We ran HSE06@PBE on calcite-type gallium borate (uniaxially strained by -1.5% along [1-100], zero transverse strain) and found that its theoretical smallest direct gap is 6.237 eV.

When TlAg2I3 in Cmcm is calculated with HSE06@PBE, the theoretical smallest direct gap is 2.942 eV.

When GaSc3O6 in R3 (+1% biaxial strain in the (0001) plane) is calculated with GGA-PBEsol, the theoretical smallest direct gap is 4.361 eV.

When SnPtS4 in P-3m1 (+2.25% biaxial strain in the (0001) plane) is calculated with rVV10, the theoretical smallest direct gap is 1.064 eV.

We ran HSE on orthorhombic SrPbTi2O6 in Pmm2, #25 ((100) biaxial strain, ε = +2.4%) and found that its theoretical smallest direct gap is 3.439 eV.

When tetragonal LiNaO in P4/nmm, #129 ((001) biaxial strain, ε = -2.4%) is calculated with GGA-PBEsol, the theoretical smallest direct gap is 3.507 eV.

We ran GGA-PBEsol on ScInGa2O6 in R3 (-1.5% biaxial strain in the (0001) plane) and found that its theoretical smallest direct gap is 3.059 eV.

We ran PBE0 on tetragonal nickel(II) oxide in P42/mmc, #131 and found that its theoretical smallest direct gap is 3.065 eV. In the lab, NiO (R-3m) shows a band gap of 4.0 eV (powder, O K-edge x-ray emission and absorption).

We ran PBE+rVV10L on tetragonal PbGeTi2O6 in I4mm, #107 ((001) biaxial strain, ε = -2%) and found that its theoretical smallest direct gap is 2.546 eV.

When hexagonal AlB3N2P2 in P-6m2, #187 is calculated with r2SCAN+rVV10, the theoretical smallest direct gap is 0.819 eV.

We ran GW (G0W0@PBE) on cubic perovskite calcium stannate and found that its theoretical smallest direct gap is 4.466 eV.

When AlOCl in Pmmn (+2% uniaxial strain along [100], other dimensions held) is calculated with PBE+D3, the theoretical smallest direct gap is 5.801 eV.

We ran PBE+D3(BJ) on rhombohedral Bi2Sb2S3Te3 in R3m, #160 ((001) biaxial strain, ε = +3%) and found that its theoretical smallest direct gap is 0.307 eV.

We ran rSCAN on rhombohedral BAlAsSb in R3m, #160 and found that its theoretical smallest direct gap is 1.444 eV.

We ran HSE06@PBE on rock-salt BaSe in Fm-3m (+1.5% biaxial strain in the (001) plane, other dimensions held) and found that its theoretical smallest direct gap is 3.008 eV. Experimentally, unstrained BaSe (NaCl structure, Fm-3m) has a smallest direct gap of 3.66 eV (2 K, at X).

We ran GW (G0W0@PBE) on tetragonal TiSi2C3 in I-4m2, #119 (ε_biax = +2% in the (001) plane, all other strains zero) and found that its theoretical smallest direct gap is 1.373 eV.

When monoclinic Sc3AlB2N6 in Cm, #8 (P = 5 GPa) is calculated with GGA-PBE, the theoretical smallest direct gap is 1.796 eV.

When hexagonal YSeH in P-6m2, #187 (uniaxially strained by +2.4% along [11-20]) is calculated with GGA-PBEsol, the theoretical smallest direct gap is 1.592 eV.

We ran HSE06@PBE on tetragonal ordered CdSe0.2Te0.8 in I-4, #82 (uniaxially strained by +1.5% along [110]) and found that its theoretical smallest direct gap is 1.377 eV. When unstrained CdSe0.2Te0.8 (alloy, F-43m) is measured, the band gap is 1.43 eV (photoluminescence).

We ran r²SCAN on Cs2SnI6 in Fm-3m (-3% biaxial strain in the (001) plane, other dimensions held) and found that its theoretical smallest direct gap is 0.201 eV.

We ran HSE on Pb2InNbO6 in Amm2 and found that its theoretical smallest direct gap is 4.012 eV.

When tetragonal Sr2ZrSnO6 in P4/mmm, #123 (P = 3 GPa) is calculated with PBE0@PBE, the theoretical smallest direct gap is 5.338 eV.

We ran PBEsol+U on LaPbAlTiO6 in P42/mmc (-2% biaxial strain in the (001) plane) and found that its theoretical smallest direct gap is 2.423 eV.

We ran HSE06@PBE on γ-H2CdO2 and found that its theoretical smallest direct gap is 3.314 eV.

When rhombohedral SnGe2N4 in R3m, #160 is calculated with LDA, the theoretical smallest direct gap is 0.826 eV.

When tetragonal ordered Sc0.5Al0.5N in P4/mmm, #123 is calculated with PW91, the theoretical smallest direct gap is 0.708 eV.

We ran GGA-PBEsol on orthorhombic ordered Mg0.75Zn0.25O in Cmmm, #65 and found that its theoretical smallest direct gap is 3.352 eV.

We ran HSE06@PBE on GeSi2O6 in C222 and found that its theoretical smallest direct gap is 6.453 eV.

When Ruddlesden-Popper Sr2HfO4 ((100) biaxial strain, ε = -1.6%) is calculated with LDA, the theoretical smallest direct gap is 3.592 eV.

We ran rVV10 on monoclinic HfPtS4 in P2/m, #10 (ε_biax = +3% in the (100) plane, all other strains zero) and found that its theoretical smallest direct gap is 0.898 eV.

We ran GGA-PBEsol on AsTaO4 in Cmmm (at 4.5 GPa) and found that its theoretical smallest direct gap is 0.818 eV.

We ran HSE06@PBE on W4SSe7 in P3m1 (+3.6% uniaxial strain along [1-100], other dimensions held) and found that its theoretical smallest direct gap is 1.325 eV.